First-principles data

Compound  Space group  System  lab value  Functional  Result
HgTl4P4Te  R3m, no. 160  -  -  DFT (LDA)  C44 18.57 GPa; ν_H 0.325; v_L (polycrystal) 3.328 km/s; shear sound speed (polycrystalline) 1.696 km/s; Debye characteristic temperature from elastic data 186.2 K
PdCo7Ge4  P-3m1, no. 164  -  -  MACE-MPA-0 (machine-learned potential)  average volume per atom 12 Å³ per atom
NbMoS4  R3m, no. 160  at 1.5 GPa  -  r2SCAN+rVV10  average volume per atom 18 Å³ per atom
Y4GeBiSe2  Imma, no. 74  ordered Imma structure with 62% unlike-atom pairs  -  PET-OMAD-S (machine-learned potential)  compression modulus 69 GPa
BaCa3O4  Pm-3m  -  -  SevenNet-l3i5 (machine-learned potential)  compression modulus 92 GPa
TiV3O8  Pm, no. 6  +2.4% shear, axes [100] and [010]  -  DFT-PBEsol  DOS near E_F (about ±0.4 eV) 0.360 states/eV per atom; spin polarization P close to the Fermi level 73.33 %; largest on-site spin moment 1.066 μB; ΔE vs. the undeformed cell 0.676 meV per atom; σ_shear 0.572 GPa
Y2CoPt3Si4  P-4m2  -  -  DFT-PBEsol  lowest optical phonon frequency at Γ (imaginary shown as negative) 74.98 1/cm
CrTa2CN2  I4/mmm  -  -  DFT-PBEsol  magnetization M 0.3 Bohr magnetons per atom
trirutile MgTa2O6  -  ε_biax = -3% in the (001) plane  unstrained MgTa2O6 (P42/mnm): volume 11.38 Å³/atom (diffraction)  DFT-PBEsol  average volume per atom 11 Å³ per atom
Ti2RuNi2Ag5  P4/mmm, no. 123  -  -  PET-OMat-S (machine-learned potential)  lowest optical phonon frequency at Γ (imaginary shown as negative) 44.20 1/cm
Ca5PdAg4  P4/mmm, no. 123  -  -  DFT-PBEsol  calculated bandgap energy 0.0 eV
GaBi  I4/m  at 2 GPa  -  DFT-r2SCAN  relative volume variation -3.807 %
K2NiF4-type Ca2GeO4  -  [110] axis strained by +1.5%, remaining dimensions unchanged  -  vdW-DF-cx  ΔE vs. the undeformed cell 1.948 meV per atom; uniaxial stress (tension positive) 3.481 GPa
ordered GeSe0.75Te0.25  Pm, no. 6  -  -  evGW0@r2SCAN  calculated bandgap energy 0.8 eV
Hf4GaGeC2  P-6m2, no. 187  -  -  rSCAN  calculated bandgap energy 0.0 eV
FeAlSn  I4mm, no. 107  -  -  PBEsol+SOC  DOS near E_F (about ±0.2 eV) 0.227 states/eV per atom; largest on-site spin moment 1.172 μB; largest single-atom μ_orb (magnitude) 0.042 μB